Computed values

## Bi$_2$ScAlO$_6$ [R3, rhombohedral]
TM results
energy of mixing from BiAlO3 and BiScO3 in the R3c structure: 9.171 meV/atom

## rock-salt TiC [Fm-3m], -1% uniaxial strain along [111]
MEAM (force field) results
volume: 10.7 Å³/atom
expt.: unstrained TiC (Fm-3m): volume 10.13 Å³/atom (diffraction)

## CsRb$_2$InBr$_4$ [P2/m, monoclinic], ε_[010] = +3.6%, uniaxial
DFT (PBEsol) results
mean electronic relative permittivity: 3.155
long-wavelength refractive index (mean over directions): 1.776

## zinc-blende cadmium monosulfide, ε_[001] = +1%, uniaxial
r2SCAN+D3(BJ) results
calculated band gap: 1.53 eV
expt.: unstrained CdS (sphalerite, F-43m): band gap 2.42 eV (298 K)

## Sc$_2$CdO$_4$ [R3m, rhombohedral]
TM results
volume: 13.5 Å³/atom

## TiMnSn$_2$O$_8$ [Immm, orthorhombic]
MS-B86bl results
remark: doubtful: it includes the strain energy of another functional's geometry
energy of formation: -1.89 eV/atom

## Ga4AlP5 [Imm2]
DFT (PBEsol) results
volume: 20.2 Å³/atom

## NaLiTe [P4$_2$/mmc, tetragonal]
PET-MAD-S 1.6 (machine-learned potential) results
lowest optical phonon at the zone centre (negative if imaginary): 57.99 cm⁻¹

## Hf$_3$S$_5$Te [P31m, trigonal]
vdW-DF-C09 results
remark: without LO-TO splitting
top optical phonon: 320 cm-1

## Nb$_5$Ru$_3$ [P4/mmm, tetragonal]
MACE-MPA-0 (machine-learned potential) results
energy of formation: -0.17 eV/atom

## HfV$_3$N$_2$ [Amm2, orthorhombic]
DFT (PBEsol) results
energy of formation: -1.05 eV/atom

## Au$_3$VTe$_4$ [P$\bar{4}$3m, cubic]
HISS results
bulk modulus: 29 GPa